Simulation summary

- MgLa2 (space group Cmcm), (001) surface, 14.3 Å film: SCAN+rVV10 (remark: doubtful: the cells may differ in a second way, such as a distortion that only some of them made, so their differences needn't come from the stated change) near-Fermi-level density of states (DOS, window half-width ≈ 0.2 eV) 1.137 states/eV per atom
- Cs2 F4 O2 Te1 (space group No. 12), (010) facet, 6.3 Å thick film: SevenNet-l3i5 (machine-learned potential) specific surface energy 0.1 J/m²
- Se6 Ta1 Zr2, Ta$_\text{Zr}$[0] in a sheet, 36-atom host supercell, chemical potentials taken from the elemental phases: GGA-PBEsol energy of formation 1.6 eV
- β-Co: DFT-LDA net magnetic moment μ 1.6 μB per atom; vs observed: saturation moment per atom = 1.74 μB (fcc, saturation magnetization)
- Ge1 P1, 2D sheet: r2SCAN meta-GGA lattice constant a 3.622 Å, out-of-plane distance between the outermost atoms 4.566 Å
- Ti2SiMoC4 (space group P3m1), neutral Mo vacancy (site 1 of 2), 48-atom cell, from the pure elements: PET-OMAD-S (machine-learned potential) energy of formation 2.3 eV
- Ni1 P1 W1 (space group No. 157), As$_\text{P}$ (3-fold site), sublattice concentration 1/9: TM (remark: doubtful: it includes the strain energy of another functional's geometry) substitution energy E$_{sub}$ 1.3 eV
- Ga5 Mn2 (space group No. 127): HSE06 hybrid DFT net magnetic moment μ 1.0 μB per atom; vs observed: saturation moment per atom = 0.3871 μB (magnetisation measurement)
- Co4Pt5Ni4 (space group I4/m), (100) surface, 9.4 Å film: r2SCAN meta-GGA specific surface energy 2.4 J/m²
- Al1 Na1 Si1 (space group No. 129), Zn$_\text{Si}$, sublattice concentration 1/8: DFT-LDA substitution energy E$_{sub}$ 0.7 eV
- MnFe2Pd4Ni5 (space group P4mm): GGA-PBEsol lattice constant a 3.711 Å, c-axis lattice parameter 10.69 Å
- Ge7Si (space group Pm), neutral Si vacancy, 32-atom cell: HSE06 hybrid DFT (remark: doubtful) total magnetization of the cell 0.250 Bohr magnetons, largest on-site spin moment 0.099 Bohr magnetons